Relaxed structures from a DFT study of BP (F-43m) with S on 1.56% of the P sites (6.7×10²⁰ cm⁻³); periodic array of neutral dopants, at the undoped r2SCAN lattice

They can include metastable forms, forms that only their symmetry keeps from distorting, and reference structures, such as a clean host or a free molecule. Many lattices were held, and may come from another functional.

A doped cell (64 B, 63 P and 1 S atoms), relaxed in r2SCAN on the undoped crystal's lattice:
128
Lattice="0 9.0723 9.0723 9.0723 0 9.0723 9.0723 9.0723 0" pbc="T T T"
B 4.536 4.537 -0.001
P 1.138 1.123 1.13
P 3.404 3.402 1.134
P 5.671 5.668 1.134
P 7.949 7.934 1.13
B 4.538 2.269 2.268
B 6.804 4.535 2.268
P 3.406 1.134 3.402
P 1.138 3.406 3.413
P 5.671 3.401 3.402
P 3.402 5.67 3.404
P 7.938 5.666 3.402
P 5.666 7.934 3.413
P 10.211 7.934 3.391
S 7.938 10.206 3.402
B 4.538 0 4.537
B 2.273 2.268 4.536
B 6.805 2.268 4.536
B 4.537 4.535 4.535
B 9.073 4.535 4.537
B 6.805 6.799 4.536
B 11.341 6.804 4.541
B 9.09 9.055 4.554
P 5.671 1.134 5.669
P 3.404 3.404 5.672
P 7.938 3.401 5.669
P 1.136 5.672 5.672
P 5.669 5.668 5.672
P 10.206 5.668 5.67
P 3.4 7.937 5.672
P 7.928 7.934 5.674
P 12.476 7.939 5.67
P 5.666 10.196 5.674
P 10.211 10.217 5.674
P 7.949 12.479 5.674
B 6.804 0 6.803
B 4.537 2.267 6.803
B 9.073 2.269 6.803
B 2.268 4.536 6.804
B 6.805 4.535 6.803
B 11.341 4.537 6.805
B 4.536 6.804 6.804
B 9.077 6.804 6.804
B 13.608 6.804 6.805
B 6.805 9.073 6.809
B 11.341 9.067 6.804
B 9.072 11.34 6.809
P 7.938 1.134 7.934
P 5.669 3.404 7.936
P 10.206 3.402 7.936
P 3.402 5.67 7.938
P 7.936 5.67 7.938
P 12.474 5.67 7.938
P 1.136 7.937 7.936
P 5.669 7.937 7.94
P 10.206 7.939 7.94
P 14.743 7.939 7.936
P 3.402 10.204 7.938
P 7.938 10.206 7.942
P 12.474 10.209 7.938
P 5.671 12.474 7.94
P 10.208 12.476 7.94
P 7.941 14.743 7.938
B 6.805 2.268 9.067
B 11.341 2.273 9.072
B 4.536 4.536 9.072
B 9.077 4.536 9.072
B 2.268 6.804 9.072
B 6.805 6.805 9.073
B 11.341 6.804 9.072
B 15.872 6.804 9.072
B 4.537 9.073 9.073
B 9.073 9.072 9.074
B 13.608 9.067 9.072
B 6.804 11.341 9.074
B 11.339 11.339 9.073
B 9.071 13.608 9.073
P 7.928 3.406 10.202
P 5.669 5.672 10.205
P 10.206 5.672 10.207
P 3.404 7.937 10.205
P 7.938 7.939 10.207
P 12.473 7.939 10.207
P 5.671 10.206 10.207
P 10.206 10.207 10.207
P 14.738 10.217 10.202
P 7.939 12.474 10.207
P 12.473 12.476 10.205
P 10.208 14.741 10.205
B 9.09 2.286 11.323
B 6.805 4.541 11.341
B 11.341 4.536 11.336
B 4.537 6.805 11.342
B 9.073 6.806 11.34
B 13.608 6.804 11.336
B 2.273 9.073 11.341
B 6.805 9.073 11.341
B 11.339 9.072 11.34
B 15.859 9.055 11.323
B 9.072 11.34 11.341
B 13.604 11.34 11.341
B 11.339 13.608 11.342
B 9.072 15.872 11.341
P 7.938 5.674 12.474
P 5.671 7.939 12.474
P 10.206 7.939 12.475
P 7.938 10.206 12.474
P 12.471 10.206 12.474
P 10.206 12.474 12.474
P 14.738 12.479 12.464
P 12.474 14.743 12.472
B 9.072 4.541 13.608
B 6.804 6.806 13.609
B 11.339 6.805 13.607
B 9.072 9.073 13.608
B 13.604 9.073 13.608
B 11.339 11.341 13.609
B 15.859 11.358 13.626
B 13.608 13.609 13.613
P 7.939 7.939 14.742
P 10.206 10.206 14.742
P 12.473 12.474 14.742
P 14.743 14.744 14.742
B 9.071 6.805 15.876
B 11.339 9.073 15.876
B 13.608 11.345 15.877
B 15.872 13.609 15.877
B 9.072 9.073 18.14
